DFT results

Crystal & Symmetry & System & Theory & Remark & Result & observed \\
\hline
Cu3MgO4 & P-43m & under 8 GPa pressure & DFT-LDA & - & density of states within about 0.2 eV of the Fermi level 0.994 states/eV per atom; largest spin moment on one atom 0.000 μB & - \\
Co3Fe2Pd3 & P4mm & - & EAM (force field) & without LO-TO splitting & highest zone-center phonon frequency 280 cm-1 & - \\
Co3SSe2 & P4/nmm & constrained to the Fe3SSe2 lattice & rev-vdW-DF2 & - & mean distance to the nearest neighbour 2.242 Å; mean distance from the Co site to its 8 nearest neighbours 2.416 Å & - \\
orthorhombic strontium stannate & Pnma & - & rigid-ion Morse (force field) & - & volume 13.4 Å³/atom & volume = 13.13 Å³/atom (diffraction) \\
lithium fluoride & - & - & PBE+D4 & - & Poisson's ratio (Hill average) 0.217; longitudinal speed of sound in a polycrystal 7.263 km/s; transverse speed of sound in a polycrystal 4.366 km/s; elastic Debye temperature 711.2 K & Poisson's ratio = 0.23 (polycrystal, 298 K), longitudinal speed of sound = 7.203 km/s (rock salt, 297 K, adiabatic, Hill average from single-crystal constants, resonance), transverse speed of sound = 4.301 km/s (rock salt, 295 K, adiabatic, Hill average from single-crystal constants, ultrasonic pulse), Debye temperature = 730 K (approximate, at or below 40 K) \\
FeNO2Sr & P4/mmm & +2% biaxial strain parallel to (001), zero out-of-plane strain & GGA-PBE & - & density of states within about 0.2 eV of the Fermi level 0.472 states/eV per atom; spin polarisation near the Fermi level -12.09 %; largest spin moment on one atom 2.104 μB; energy relative to the unstrained cell 8.273 meV/atom; mean in-plane stress, positive in tension 5.638 GPa & - \\
Se4VZr & Pc & - & PW91 & - & density of states within about 0.4 eV of the Fermi level 0.360 states/eV per atom; spin polarisation near the Fermi level 71.72 %; largest spin moment on one atom 1.253 μB & - \\
BaHfKNbO6 & F-43m & - & GGA-PBEsol & - & volume 13.5 Å³/atom & - \\
MoN7W6 & P-6m2 & (11-20) biaxial strain, ε = +2% & GGA-PBEsol & - & strain normal to the (11-20) plane -1.325 % & - \\
B2Ir3Zr & P6/mmm & constrained to the ZrCo3B2 lattice & optB88-vdW & - & density of states within about 0.2 eV of the Fermi level 0.347 states/eV per atom & - \\
S2Se4Zr3 & - & 2D sheet & GGA-PBEsol & - & ionization energy 5.70 eV & - \\
In3N4Y & R-3m & - & GGA-PBEsol & without LO-TO splitting & highest zone-center phonon frequency 569 cm-1 & - \\